Computed values

We ran r2SCAN on G-phase Al12Mn ((001) in-plane biaxial strain of -0.75%) and found that its DOS near E_F (about ±0.4 eV) is 0.263 states/eV per atom, its strain energy per atom is 1.240 meV/atom and its average in-plane normal stress (+ tensile, − compressive) is -1.750 GPa.
We ran MACE-MPA-0 (machine-learned potential) on CoCu2Ca2O2S2 [I4/mmm] (remark: doubtful: it relaxed to a cell whose proportions differ from the given one's by over 8%) and found that its C44 is 38.81 GPa, its Voigt-Reuss-Hill Poisson ratio ν_VRH is 0.270, its polycrystalline longitudinal elastic wave velocity v_l is 5.531 km s⁻¹, its polycrystalline shear wave velocity is 3.103 km s⁻¹ and its θ_D from the mean sound velocity is 421.2 K.
We ran PBEsol on TlYSe2 [R-3m] and found that its C33 is 78.11 GPa, its C44 is 31.13 GPa, its Voigt-Reuss-Hill Poisson ratio ν_VRH is 0.257, its polycrystalline longitudinal elastic wave velocity v_l is 3.438 km s⁻¹, its polycrystalline shear wave velocity is 1.967 km s⁻¹ and its θ_D from the mean sound velocity is 214.9 K.
We ran r2SCAN+rVV10 on VTiHfSe6 [P3m1] and found that its magnetic moment is 0.12 μB/atom.
When Mn2NiCo [P-6m2] is calculated with MACE-MPA-0 (machine-learned potential) (remark: without LO-TO splitting), the maximum zone-center phonon frequency (no LO-TO splitting) is 245 cm-1.
We ran r2SCAN on CoVSi [Pnma] ((010) in-plane biaxial strain of +1%) and found that its lattice constant a is 5.990 angstrom, its cell parameter along the b axis is 3.479 angstrom, its unit-cell edge length c is 6.839 angstrom, its mass density is 6.429 g/cc, its average nearest-neighbor distance ⟨d_NN⟩ is 2.318 angstrom and its d_min(Si–first shell) is 2.226 angstrom. As measured, CoVSi (Pnma) has a = 5.941 Å (powder, Guinier X-ray diffraction, on the paper's own axes).
We ran PET-OMat-S (machine-learned potential) on MnMgGe [P4/nmm] and found that its volume per atom is 16.3 Å3/atom. Measurements on it find a volume of 17.21 Å³/atom (diffraction).
When AuNi2InSn4 [P-3m1] is calculated with PBEsol, the volume per atom is 20.3 Å3/atom.
We ran HSE06 on NbYSe4 [I41/a] (at p = 2 GPa) and found that its lattice constant a is 6.503 angstrom, its unit-cell edge length c is 14.40 angstrom, its mass density is 5.428 g/cc, its average nearest-neighbor distance ⟨d_NN⟩ is 2.486 angstrom, its d_min(Nb–first shell) is 2.399 angstrom and its distance from Nb to its farthest first-shell neighbor is 2.399 angstrom.
When Sc4Sb3Se [Cmmm] is calculated with MACE-MPA-0 (machine-learned potential), the heat of formation is -1.10 eV atom⁻¹.
When GaTi2Si [P63/mmc] is calculated with PBEsol, the DOS near E_F (about ±0.2 eV) is 0.610 states/eV per atom.
When Lu2C [P-3m1] is calculated with PBEsol, the C44 is -0.13 GPa.
We ran HSE06 on tetragonal strontium hafnium oxide [I4/mcm] and found that its electron effective mass is 0.58 m_e.
We ran PBEsol on TaZr4N4 [I4/m] ((001) in-plane biaxial strain of +2%) and found that its DOS near E_F (about ±0.2 eV) is 0.359 states/eV per atom, its strain energy per atom is 17.69 meV/atom and its average in-plane normal stress (+ tensile, − compressive) is 10.78 GPa.
We ran PBEsol on ordered In0.25Sc0.75N [Imm2] and found that its volume per atom is 13.5 Å3/atom.
When Al4CuTa5 [P4/mmm] is calculated with SevenNet-l3i5 (machine-learned potential), the volume per atom is 16.4 Å3/atom.
When NiMnSc2O6 [P21/c] is calculated with N12, the magnetic moment is 0.50 μB/atom.
When CoFe3Nb2 [P63/mmc] is calculated with PBEsol, the volume per atom is 12.4 Å3/atom.
We ran PBEsol on ordered Hg0.4Zn0.6S0.2Se0.8 [R3m] and found that its heat of formation is -0.46 eV atom⁻¹.
When OsSe2Br12 [C2/m] is calculated with r2SCAN+rVV10, the heat of formation is -0.43 eV atom⁻¹.
We ran rVV10 on WGe [P4/nmm] and found that its DOS near E_F (about ±0.2 eV) is 0.196 states/eV per atom and its mean carrier speed at the Fermi energy is 4.371 10⁵ m/s.
When MoTlOCl4 [C2] (+3% uniaxial strain along [001]) is calculated with HSE06, the computed energy gap is 1.67 eV.
When SrMnNiGe2 [F222] (F222 order) is calculated with r2SCAN, the heat of formation is -0.47 eV atom⁻¹.
When KAlTe2 [C2/c] is calculated with AM05 (remark: doubtful: it includes the strain energy of another functional's geometry), the heat of formation is -0.79 eV atom⁻¹.
When Sn2CrHf6 [P-62m] is calculated with MS1, the heat of formation is -0.25 eV atom⁻¹.
We ran r2SCAN on In2AlCu3Ir6 [C2/m] and found that its θ_D from the mean sound velocity is 280.4 K.
When Al4Fe5Mn [P4/mmm] is calculated with PBEsol (remark: doubtful), the lowest ω_opt(Γ) (< 0 if imaginary) is 109.7 cm-1.
We ran HSE06+D3 on beta-gallium monosulfide (+0.75% axial strain in the [11-20] direction) and found that its unit-cell edge length c is 15.80 angstrom, its mass density is 3.824 g/cc, its average nearest-neighbor distance ⟨d_NN⟩ is 2.327 angstrom, its d_min(S–first shell) is 2.327 angstrom, its distance from S to its farthest first-shell neighbor is 2.332 angstrom and its strain averaged over the two transverse directions is -0.081 %. In the lab, unstrained GaS (P63/mmc) shows a = 3.587, c = 15.492 Å (quoted experimental value) and a density of 3.86 g/cm³ (298 K).
We ran r2SCAN on AgW6Se8 [R-3] and found that its heat of formation is -0.34 eV atom⁻¹.
When Al2Cr3MoC2 [P3m1] is calculated with HSE06, the lowest ω_opt(Γ) (< 0 if imaginary) is 99.75 cm-1.
We ran rev-vdW-DF2 on GeClBr [C2/m] (remark: doubtful) and found that its hole effective mass m_h* harmonically averaged over directions is 1.690 m_e.
We ran HSE12s on Pb3SnZn2Rh8Fe2 [I4/mmm] (-1.6% axial strain in the [001] direction) (remark: doubtful: the cells may be in different spin or electronic states, so their differences needn't come from the stated change) and found that its magnetic moment is 0.50 μB/atom.